With DFT (PBEsol), we obtain for YSc3AlInN6 in Pmm2 (uniaxially strained by -0.8% along [100]) a distance from nitrogen to the furthest atom in its first coordination sphere of 2.331 Å and a mean strain normal to the load axis of 0.172 %.

With DFT (PBE), we obtain for Zn4S3Se in P3m1 (biaxially strained by -2% in the (0001) plane) an out-of-plane strain ε_⊥ for the (0001) orientation of 1.204 %.

With DFT (PBE), we obtain for Sr2F3Cl in R3m (remark: doubtful) a hole effective mass (harmonic mean over directions) of 2.724 mₑ.

Calculations on lead zirconate titanate 50/50 (Pb2ZrTiO6) in P4/mmm (Pmmm initial structure) with LAK yield an E − E(P4/mmm) of 0.00 meV per atom.

With DFT (PBEsol), we obtain for Cu2MnSnTe4 in I-42m a net spin moment of 0.6 Bohr magnetons per atom.

Calculations on Co3Ag3Ga2 in Pmmm with MACE-MPA-0 (machine-learned potential) (remark: without LO-TO splitting) yield a highest optical phonon frequency at Γ of 219 cm-1.

With DFT-LDA, we obtain for Mn3AgN in P-4m2 a net spin moment of 0.0 Bohr magnetons per atom.

Calculations on Ba3W2O9 in R-3c with SCAN yield a computed minimum direct band gap of 3.912 eV.

With PET-OMat-S (machine-learned potential), we obtain for TiWCo4 in F-43m a bulk modulus K of 214 GPa.

Calculations on ZrVS2Se2 in Pm (uniaxially strained by -1% along [001]) with PBE+D3(BJ) yield a density of states within about 0.2 eV of the Fermi energy of 0.488 states/eV per atom, a spin polarisation near the Fermi level of 72.04 %, a highest spin moment of any atom of 1.066 Bohr magnetons, an elastic strain energy of 0.800 meV per atom and a σ_uniaxial (tensile > 0) of -1.141 GPa.

Calculations on Sn4C3Ge in P3m1 with DFT-LDA yield a volume per atom of 18 Å³ per atom.

Calculations on CoCd5O6 in P3m1 with CHGNet 0.3.0 (machine-learned potential) yield a stiffness matrix element C44 of 22.41 GPa, an isotropic Poisson ratio (VRH) of 0.386, a polycrystalline longitudinal sound velocity of 4.423 km s⁻¹, a polycrystalline transverse sound velocity of 1.905 km s⁻¹ and a θ_D from the mean sound velocity of 253.0 K.

With DFT (PBEsol), we obtain for a nanosheet of VFeBr6 an a-axis length of 6.342 Å, an average nearest-neighbour interatomic distance of 2.487 Å and a thickness between the outermost atoms of 2.885 Å.

With rigid-ion Morse (force field), we obtain for orthorhombic barium titanium oxide (+1.5% biaxial strain in (010), no Poisson relaxation) (remark: doubtful) an elastic strain energy of 6.857 meV per atom and a mean in-plane normal stress in the tension-positive convention of 5.517 GPa.

With DFT (PBE), we obtain for Sc5InN6 in P2/m (uniaxially strained by +1% along [010]) a CBM effective mass of 0.29 mₑ.

With DFT-LDA, we obtain for CuCdSnO3 in P4mm (remark: doubtful: it includes the strain energy of another functional's geometry) a heat of formation of -0.9 eV/atom.

With PBE+D3(BJ), we obtain for WTiSSe3 in P3m1 (biaxially strained by +3% in the (0001) plane) a volume per atom of 21 Å³ per atom.

Calculations on K5NaSe3 in P-62m with DFT (PBEsol) (remark: without LO-TO splitting) yield a highest optical phonon frequency at Γ of 244 cm-1.

Calculations on In2NP in P-3m1 with rev-vdW-DF2 yield a volume per atom of 17 Å³ per atom.

With DFT (PBEsol), we obtain for SnGe2S2O4 in P1 a heat of formation of -1.2 eV/atom.

With DFT (r2SCAN), we obtain for TaW in P2/m a density of states within about 0.2 eV of the Fermi energy of 0.730 states/eV per atom.

With DFT (PBEsol), we obtain for Sr2SnTiO6 in P4/mmm a density of 5.763 g/cm^3, an average nearest-neighbour interatomic distance of 2.120 Å, an a-axis length of 3.987 Å, a unit-cell parameter c of 7.935 Å and an average of the 12 shortest interatomic distances from the Sr site of 2.815 Å.

With rev-vdW-DF2, we obtain for Cd4S2SeTe in Pmm2 (at a pressure of 3 GPa) an a-axis length of 3.806 Å, a cell length b of 3.925 Å, a unit-cell parameter c of 12.27 Å, a density of 6.528 g/cm^3, an average nearest-neighbour interatomic distance of 2.683 Å and a shortest center-to-vertex distance in the Se coordination polyhedron of 2.758 Å.

Calculations on Hg2SO4 in P2/c (-2% biaxial strain in the (001) plane) with r2SCAN+D3(BJ) yield a volume per atom of 16 Å³ per atom. In the lab, unstrained Hg2SO4 (P2/c) shows a volume of 16.61 Å³/atom (diffraction).

Calculations on HfNiGe2 in Pmn21 (+2.4% uniaxial strain along [001]) with DFT (PBEsol) yield a density of states within about 0.2 eV of the Fermi energy of 0.406 states/eV per atom, an elastic strain energy of 4.266 meV per atom and a σ_uniaxial (tensile > 0) of 3.676 GPa.

With PET-OMat-S (machine-learned potential), we obtain for Na2HfMoO6 in R3 (uniaxially strained by +1.5% along [1-100]) a volume per atom of 12 Å³ per atom.

Calculations on GeSiO3 in Amm2 with DFT (PBE) yield a min. optical phonon freq. at Γ (imag. as negative) of -61.25 cm-1, an ε_∞ (isotropic average) of 4.563 and a zero-frequency electronic refractive index (directional average) of 2.136.

Calculations on Y3LuO6 in R3 with MACE-MPA-0 (machine-learned potential) yield a Voigt–Reuss–Hill shear modulus of 64.22 GPa, a Young's modulus E in the Hill approximation of 167.1 GPa, a stiffness matrix element C11 of 251.2 GPa, a stiffness matrix element C12 of 126.9 GPa, a stiffness matrix element C13 of 87.49 GPa and a stiffness matrix element C33 of 183.5 GPa.

Calculations on PbGe5Si10 in P1 with DFT (PBE) (remark: doubtful) yield a CBM effective mass of 0.34 mₑ.

Calculations on Li2PbNAs in P4/mmm (biaxially strained by -0.5% in the (001) plane) with optB88-vdW yield a volume per atom of 17 Å³ per atom.

Calculations on aluminium arsenide (AlAs) with PET-MAD-S 1.6 (machine-learned potential) yield a volume per atom of 23 Å³ per atom. Measurements on it find a volume of 22.67 Å³/atom (diffraction).

Calculations on stannic oxide (SnO2) in P42/nmc (in the ZrO2 lattice) with r2SCAN+SOC yield a computed minimum direct band gap of 1.754 eV. In experiments on SnO2 (P42/mnm), the band gap is 3.7 eV (n-type).